Simulation summary

- Zr2P2O (C2/m, monoclinic), -1% biaxial strain in the (100) plane: r2SCAN unit-cell parameter a 11.59 Å, length of lattice vector b 5.183 Å, unit-cell parameter c 7.038 Å, ρ_calc 4.633 g/cc, average distance from each atom to its closest neighbor 2.274 Å, smallest first-neighbour distance of oxygen 2.047 Å
- HfSSe (P3m1, trigonal), at 4 GPa: PET-OMat-S+D3(BJ) (machine-learned potential) average volume per atom 21.1 Å3/atom
- WTi2TaC4 (R3m, rhombohedral): r2SCAN ρ_calc 10.11 g/cc, average distance from each atom to its closest neighbor 2.178 Å, unit-cell parameter a 3.091 Å, unit-cell parameter c 30.28 Å, average distance from the Ta site to its 6 nearest neighbors 2.204 Å
- Ca2PF (Pmmn, orthorhombic), +2% biaxial strain in the (001) plane: r2SCANh average volume per atom 21.6 Å3/atom
- Si2CSn (Fmm2), +1.2% biaxial strain in the (001) plane: optB88-vdW average volume per atom 19.8 Å3/atom
- LaRuGe3 (I4mm, tetragonal): r2SCAN+rVV10 formation energy from the elements -0.68 eV atom⁻¹
- La2Ge2Se (R-3m, rhombohedral), at 2 GPa: PBEsol average volume per atom 24.3 Å3/atom
- PbCd2Te3 (Imm2, orthorhombic): N12 (remark: doubtful) reciprocal of the direction-averaged inverse hole effective mass 0.502 m0
- SrPdAlSi2 (I-4m2, tetragonal): r2SCAN+rVV10 formation energy from the elements -0.64 eV atom⁻¹
- CsCl-type RhHf: SOGGA11 average volume per atom 17.7 Å3/atom [observed: volume = 16.80 Å³/atom (diffraction)]
- TiSTe (P-6m2, hexagonal): rVV10 magnetic moment 0.03 μB per atom
- LiAgSe (Cmme): PBEsol bulk elastic modulus 35 GPa
- CaSn3O4 (P-62c, hexagonal): PBEsol+D3(BJ) electron effective mass 0.63 m0
- ordered CaGa0.5Al0.5 (Cmcm, orthorhombic): MS-B86bl formation energy from the elements -0.31 eV atom⁻¹
- KCaBr3 (Cmcm, orthorhombic): PBEsol frequency of the lowest Γ-point optical mode (negative values denote imaginary frequencies) 38.39 cm^-1
- ZrTiGe2Sb2 (P4mm, tetragonal): PBEsol Poisson's ratio (Hill) 0.190, polycrystalline longitudinal elastic wave velocity vl 5.470 km/s, transverse wave speed cT in a polycrystalline solid 3.384 km/s, elastic-constant Debye temperature TD 413.2 K
- LiAg2Al3O6 (C2/m, monoclinic): r2SCAN frequency of the lowest Γ-point optical mode (negative values denote imaginary frequencies) 101.9 cm^-1, mean electronic dielectric constant ε∞ 4.214, long-wavelength refractive index n∞ averaged over polarisation directions 2.053
- KLaTi2O6 (P4/mmm, tetragonal): HSE06 calculated min. direct gap 3.560 eV
- RuTiAl (I4mm, tetragonal), +6.75% shear strain between [110] and [001]: PBEsol+DMFT largest persistent d-electron local moment in the paramagnet 0.299 Bohr magnetons, largest instantaneous d-electron local moment 1.614 Bohr magnetons, m*/m_band 1.224
- Ca2Sn3O8 (C2/m, monoclinic): HSE06 formation energy from the elements -2.16 eV atom⁻¹
- Li2GeF6 (P-31m, trigonal): r2SCAN (remark: without LO-TO splitting) highest optical phonon frequency at Γ 619 cm^-1
- InBiOTe (Cmme, orthorhombic), at 1.5 GPa: HSE06 average volume per atom 23.7 Å3/atom
- NaFeO6Cl (P312, trigonal): HSE06 frequency of the lowest Γ-point optical mode (negative values denote imaginary frequencies) 147.0 cm^-1
- Zr3ZnGa3Ge2 (P-62m, hexagonal): AM05 DOS near EF (about ±0.2 eV) 0.527 states/eV per atom